crystal & space group & case & measured & theory & remark & magnetic moment per atom [μB per atom] \\
\hline
ZnMn2Se4 & Fd-3m & -1.5% biaxial strain in the (001) plane & - & PBE & - & 1.11 \\
VSeO4 & No. 14 & FM state & - & mBJ & - & 0.17 \\
Sr3HfMn2O9 & P4mm & -2.25% biaxial strain in the (001) plane, other dimensions held & - & PBEsol & - & 0.01 \\
Cu3Co & Pmm2 & - & - & PBEsol & - & 0.36 \\
Pb2FeTaO6 & No. 25 & - & - & HSE06 & not the ground state & 0.50 \\
FePd & No. 166 & FM state & Fe0.5Pd0.5 (alloy, Fm-3m): saturation moment per atom = 1.604 μB & r²SCAN & - & 1.64 \\
GdH3O3 & P63/m & +1% biaxial strain in the (0001) plane & unstrained GdH3O3 (P63/m): saturation moment per atom = 0.9986 μB (powder, in a saturating field, 2 K, SQUID magnetisation) & PBE & - & 1.00 \\
Ba2RuSnO6 & No. 123 & in the Sr2RuSnO6 lattice & - & PBE & - & 0.16 \\
Zn3B2VO8 & No. 26 & - & - & r²SCAN & - & 0.07 \\
Co5Ge2Si3 & P4/mmm & +0.5% biaxial strain in the (001) plane & - & PBE & - & 0.30 \\
Ru3Co4Ni & No. 38 & - & - & rSCAN & - & 0.93 \\
YFeO3 & No. 194 & (0001) plane strained biaxially by +4.5%, remaining dimensions unchanged & - & r²SCAN & not the ground state & 1.00 \\
Ba2WVO6 & Fm-3m & - & - & r²SCAN & - & 0.00 \\
Fe2Ni & I4/mmm & at 3 GPa & - & PBEsol & - & 1.76 \\
PtFeNi6 & No. 65 & - & - & PBEsol & - & 0.87 \\
BaFe2HfO6 & No. 146 & -2.4% (0001) biaxial strain & - & PBEsol & - & 0.00 \\
PdNi3 & No. 123 & -3.6% uniaxial deformation along [110], cell otherwise fixed & unstrained Ni0.75Pd0.25 (alloy, Fm-3m): saturation moment per atom = 0.59 μB & revPBE & - & 0.57 \\
VSi5C5Sn & No. 8 & - & - & PBE & - & 0.04 \\
Bi2RuFeO6 & C2/m & - & - & SCAN & - & 0.60 \\
bracewellite (HCrO2) & - & - & - & PBEsol & - & 0.75 \\
MnNiCl2I2 & Cm & - & - & r²SCAN+rVV10 & - & 1.17 \\
CoFe & No. 65 & - & Fe0.5Co0.5 (Pm-3m): saturation moment per atom = 2.42 μB (magnetization) & PBE & - & 2.18 \\
MnAl2O4 spinel & No. 227 & -0.8% (001) biaxial strain & - & r²SCAN & - & 0.00 \\
Fe3Co2Pt & Cmmm & - & - & rSCAN & - & 2.19 \\